DFT results

Ca4Pt2FeNiN2 [I4/mmm, No. 139] (+1.6% (001) biaxial strain) was studied in r2SCAN+rVV10, where its density of states within about 0.2 eV of the Fermi energy equals 0.247 states/eV per atom, its DOS spin polarization near EF equals 58.23 % and its maximum local spin moment equals 2.201 Bohr magnetons.

Within CHGNet 0.3.0 (machine-learned potential), PtTe [P63/mmc, No. 194] (remark: without LO-TO splitting) is found to have a top zone-centre optical mode of 93 cm-1. Experiment gives PtTe (R-3m) a highest zone-centre phonon of 185.1 cm⁻¹ (film, Raman).